Formula & Space group & System & Theory & Remark & Result & lab value \\
\hline
Sn3O4 & P21/c & Lu-for-Sn substitution (3-fold site), 1 out of 12 & rev-vdW-DF2 & - & computed maximum gap around the Fermi energy 1.420 eV; computed energy gap between occupied and unoccupied states 0.000 eV & Sn3O4 (P21/c): band gap = 2.46 eV (powder, nanostructure, UV-vis diffuse reflectance) \\
NiLaO6I (11-20) surface & P312 & 5.2 Å slab & HSE12s & - & conduction band minimum below the vacuum level 4.34 eV & - \\
CuNiYLa (010) surface & Amm2 & 11.3 Å slab & r2SCAN+rVV10 & - & work function 3.22 eV & - \\
GaCuSiO4 & I212121 & neutral vacant Cu site, 28-atom host supercell & RS-DDH & - & computed maximum gap around the Fermi energy 1.864 eV; computed energy gap between occupied and unoccupied states 0.000 eV; net spin magnetic moment per cell 1 μB; largest atomic spin magnetic moment 0.504 μB & - \\
Sc2C & P-3m1 & Re substituting for Sc, 1 in 18 & DFT-PBEsol & - & ΔE_sub 0.94 eV & - \\
Au3Y2La3 (010) surface & Immm & 8.0 Å slab & DFT-HSE06 & - & electronic DOS in a window of about ±0.2 eV centered on the Fermi energy 0.989 states/eV per atom & - \\
Tl2YRbI6 & R3 & - & DFT-r2SCAN & doubtful & electron band mass 1.88 m_0 & - \\
Co4WTa (10-10) surface & P63mc & 8.1 Å slab & DFT-PBEsol & - & surface energy σ 3.26 J m⁻² & - \\
PbCdK2O4 & P2/m & - & DFT-HSE06 & doubtful & computed maximum gap around the Fermi energy 2.143 eV & - \\
Hf3Ge3N8 & C2 & Ga-for-Ge substitution (site 1 of 2), 1 out of 6 & DFT-PBEsol & - & net spin magnetic moment per cell 0.955 μB; largest atomic spin magnetic moment 0.130 μB & - \\
K2TlPO4 & Imm2 & (100) surface, 8.5 Å film & r2SCAN+D4 & - & ionization potential 5.39 eV & - \\
Ti4Si3Ge & P2/m & As substituting for Si (site 1 of 3), 8.33% As & DFT-r2SCAN & doubtful: the cells may differ in a second way, such as a distortion that only some of them made, so their differences needn't come from the stated change & a 4.590 Å; cell parameter along the b axis 3.694 Å; lattice parameter c 7.251 Å; average nearest-neighbor distance at the 12-coordinate dopant site 2.925 Å; ΔV/V (per-atom volumes) 2.661 % & - \\